According to PBEsol, TaTiRu2 (P4/mmm) has a volume of 14.8 Å³ per atom. At the PBEsol level, NbFe2 (Fd-3m) shows a volume of 12.4 Å³ per atom. According to MACE-MPA-0 (machine-learned potential), ZrPtGe2 (P4/nmm) (at 4 GPa) has a volume of 17.2 Å³ per atom. At the PBEsol+D3 level, CdClI (P2/m) shows a volume of 27.8 Å³ per atom. At the LDA level, TaPd8 (I4/mmm) shows a volume of 14.4 Å³ per atom. At the PBEsol level, Zr3O (R-3c) (+0.75% uniaxial deformation along [11-20]) shows a volume of 17.5 Å³ per atom. Experiment gives unstrained Zr3O (R-3c) a volume of 17.83 Å³/atom (diffraction). At the OFR2 level, ThBi (R-3m) (+2% uniaxial deformation along [0001]) shows a volume of 30.2 Å³ per atom. At the MACE-MPA-0 (machine-learned potential) level, Mo3Pt3Co2 (Pmm2) shows a volume of 14.4 Å³ per atom.